Simulation summary

HSE06 with independent particles, at long wavelengths gives tetragonal CrTiNbO6 (space group P-421m) (wavelength: 193) an independent-particle refractive index n(λ → ∞) from the HSE06 band structure of 2.29 and a zero-frequency IPA birefringence from the HSE06 band structure of 0.139. r2SCAN+U gives FeAsO4 (space group Pbcn) a calculated bandgap of 2.50 eV. DFT-HSE06 predicts that LiSi2C2 (space group R-3m) has a hole Fermi surface complexity factor (HSE06) of 7.6, a HSE06 hole effective mass along the lightest direction of 0.15 m_0, a m_h* in the heaviest direction (HSE06) of 3.18 m_0, a smallest HSE06-calculated vertical energy distance from the hole band to the next band near the VB edge of 0.97 eV, an assured hole complexity factor calculated with the HSE06 hybrid functional of 7.6 and an assured hole density-of-states effective mass (HSE06) of 1.58 m_0. DFT-HSE06 gives monoclinic B17O21N3 (space group C2) a calculated E_g (direct) of 6.68 eV, a crystallographic density D_x of 1.27 g/cm^3 and a decomposition energy ΔE_d (compound minus competing phases) of 23 meV/atom. DFT-r2SCAN gives the (100) surface of ScTi3C4 (space group Pm-3m) a surface formation energy of 1.68 J/m2. DFT-HSE06 predicts that triclinic Cs3RbPb2Si2 (space group P1) has a calculated E_g (direct) of 1.24 eV, a calculated E_g (with SOC) of 1.10 eV, a crystallographic density D_x of 4.42 g/cm^3 and a decomposition energy ΔE_d (compound minus competing phases) of 15 meV/atom. DFT-HSE06 gives monoclinic AlBO3 (space group C2/c) a calculated E_g (direct) of 8.83 eV. r2SCAN+U predicts that triclinic Mn7FeO16(NO2) (space group P1) has a crystallographic density D_x of 4.44 g/cm^3 and a decomposition energy ΔE_d (compound minus competing phases) of 23 meV/atom. DFT-r2SCAN gives tetragonal ScCoC2 (space group P4/nmm) a volume of 10.0 Å3/atom. DFT-HSE06 gives orthorhombic La9Bi7O16Se8 (space group Amm2) a volume of 19.5 Å3/atom. r2SCAN+rVV10 gives AlVO2(OH)2 (space group C2/m) a modulus of rigidity (G) of 58 GPa and a Young modulus of 151 GPa. HSE06+D3 gives orthorhombic B2O3 (space group P212121) a volume of 12.5 Å3/atom. In the lab, B2O3 (P3121) shows a volume of 9.05 Å³/atom (diffraction). HSE06 with independent particles, at long wavelengths gives Pb3Lu2O6 (space group R-3c) (wavelength: 193) an independent-particle refractive index n(λ → ∞) from the HSE06 band structure of 2.22 and a zero-frequency IPA birefringence from the HSE06 band structure of 0.029. DFT-r2SCAN predicts that Sm6OsO12 (space group R-3) (remark: 4f moments left out; the magnetic order is undecided) has a maximum atomic magnetic moment μ_max of 0.91 Bohr magnetons, a magnetisation μ_0M of 0.08 T and a FM stabilisation energy against the most favourable competing order of 0.0 meV per magnetic atom. r2SCAN, with independent particles gives Re3OsCu (space group P-3m1) a film k at 365 nm of 3.49 and an optical constant n of the film at a wavelength of 365 nm of 3.43. vdW-DF-cx gives trigonal GeMoSe4 (space group P-3m1) a crystallographic density D_x of 6.33 g/cm^3, a decomposition energy ΔE_d (compound minus competing phases) of 79 meV/atom and a D(E_F) of 0.21 per eV per atom. r2SCAN+U gives orthorhombic Tl2VO3 (space group Pnma) (remark: the magnetic order is undecided) a maximum atomic magnetic moment μ_max of 0.74 Bohr magnetons, a magnetisation μ_0M of 0.10 T and a FM stabilisation energy against the most favourable competing order of 0.0 meV per magnetic atom. DFT-r2SCAN predicts that hexagonal Ba3LaTi4O12 (space group P63/mmc) has a modulus of rigidity (G) of 92 GPa and a Young modulus of 232 GPa. r2SCAN+U gives triclinic Ta3V5O20 (space group P1) a calculated bandgap of 2.07 eV. DFT-r2SCAN predicts that trigonal Cu7S3Cl4 (space group P3m1) has a modulus of rigidity (G) of 12 GPa and a Young modulus of 33 GPa. DFT-r2SCAN predicts that orthorhombic Nb2H3 (space group Fdd2) has a formation enthalpy of -0.18 eV/atom. DFT-r2SCAN predicts that Hf4ZrAl3C7 (space group P3m1) has a bulk elastic modulus of 217 GPa. DFT-r2SCAN predicts that VMnFe2 (space group Fm-3m) has a maximum atomic magnetic moment μ_max of 2.92 Bohr magnetons, a magnetisation μ_0M of 1.28 T and a modulus of the electron spin polarization P(E_F) of 46 %. Boltzmann equation in PET-MAD, on a structure that the potential relaxed and DFT didn't predicts that monoclinic ScTiO2(BO3) (space group Cc) (temperature: 300, grain: 20) has a coherence fraction κ_C/κ_L at room temperature (MLIP, BTE) of 11.69 %, a 4-phonon scattering normalised by total scattering for heat-transporting modes at room temperature (phonon Boltzmann equation, MLFF) of 4.5 %, a MLIP-BTE mean free path Λ_50 at 50% thermal conductivity accumulation at room temperature of 17.4 nm, a MLIP lattice thermal conductivity in the a direction at room temperature from the phonon BTE of 5.66 W m-1 K-1, a κ_L along b at room temperature (BTE, MLIP) of 4.35 W m-1 K-1 and a lattice contribution to the c-axis thermal conductivity at room temperature from Boltzmann transport theory with a machine learning potential (MLP) of 6.18 W m-1 K-1. r2SCAN+U gives tetragonal Cu2Zn3O5 (space group I-4m2) a magnetic moment per atom of 0.00 μ_B/atom. r2SCAN+rVV10 predicts that monoclinic Pd5P8S2 (space group P21/c) has a modulus of rigidity (G) of 39 GPa and a Young modulus of 102 GPa. r2SCAN+rVV10, from the Fermi surface gives cubic RbBiO3 (space group Pm-3m) a mean free-carrier plasma frequency ω_pl of 2.49 eV. DFT-r2SCAN gives Ru2InGa4Al (space group Pnnm) (temperature: 300) a c-axis κ_lat at room temperature from first-principles Boltzmann transport (r²SCAN) of 2.36 W m-1 K-1. r2SCAN+rVV10 predicts that Y2S3 (space group Pbcn) has a crystallographic density D_x of 3.76 g/cm^3, a decomposition energy ΔE_d (compound minus competing phases) of 46 meV/atom and a cohesive energy (E_coh) of 5.96 eV/atom. In the lab, Y2S3 (P21/m) shows a cohesive energy of 5.91 eV per atom (heats of formation). In the lab, Y2S3 (δ, P21/m) shows a density of 3.87 g/cm³. r2SCAN's bands fitted to HSE06's (with spin-orbit coupling) predicts that orthorhombic RhPTe (space group Pbca) (temperature: 600, bands: hse06, doping: 21) has a HSE06+SOC band gap of the bands used (negative for band overlap) of 1.08 eV. DFT-r2SCAN predicts that triclinic Sc7Ti4N12 (space group P-1) has a bulk elastic modulus of 213 GPa. DFT-r2SCAN predicts that rhombohedral BeZrO3 (space group R-3c) has a calculated bandgap of 4.61 eV.